DFT results

As measured, N4O3S4 (P21/c) has a volume of 16.30 Å³/atom (diffraction). Within HSE06+D3, N₄O₃S₄ [P2₁/c, monoclinic] is found to have an average volume per atom of 16.1 Å³ per atom.

Within r²SCAN+rVV10, GeNbTe₄Ti [P2₁/c, monoclinic] is found to have a maximum atomic magnetic moment μ_max of 0.27 μB, a spontaneous magnetization of 0.00 T and a ferromagnetic stabilization energy relative to the lowest competing magnetic order of -10 meV per magnetic atom.